PBEsol run on wurtzite CdSe finished: calculated smallest direct gap = 0.542 eV [observed: band gap 1.7 eV (300 K)]
HSE06@PBE run on LaAsTe in Pnma finished: calculated smallest direct gap = 0.441 eV
HSE06@PBE run on CsHgBr₃ in P6₃/mmc finished: calculated smallest direct gap = 2.744 eV [observed: CsHgBr3 (trigonal noncentrosymmetric, P32): band gap 3.0 eV (powder, UV-vis diffuse reflectance)]
HSE06 run on Bi₂As₂SeTe₅, free-standing 2D crystal, on the lattice of Bi2Sb2SeTe5 finished: calculated smallest direct gap = 1.290 eV
PBE run on rutile SnO₂ (remark: doubtful: the gap is so narrow that the bands may be crossed or inverted) finished: calculated smallest direct gap = 0.079 eV [observed: band gap 3.6 eV (tetragonal)]
HSE06 run on HgMgS₂ in P3m1 finished: calculated smallest direct gap = 1.683 eV
PBEsol run on In₈Te₂Se₅S, free-standing 2D crystal, +1.5% uniaxial strain in its plane, at right angles to a shortest lattice vector finished: calculated smallest direct gap = 1.411 eV
r2SCAN run on Cs₂Pb₂Br₃I₃ in Pmm2 finished: calculated smallest direct gap = 2.021 eV [observed: Cs2Pb2Br3I3 (alloy, Pnma): band gap 2.17 eV (film, 295 K, optical absorption)]
HSE06 run on BeZnO2 in P3m1 finished: calculated smallest direct gap = 2.715 eV
SCAN run on SrZn2As2 in P-3m1 finished: calculated smallest direct gap = 0.554 eV
PBE run on Sn₃Ge₃N₈ in P-6 finished: calculated smallest direct gap = 0.901 eV
rev-vdW-DF2 run on cubic PbTiO3 in Pm-3m, at 2.5 GPa finished: calculated smallest direct gap = 1.614 eV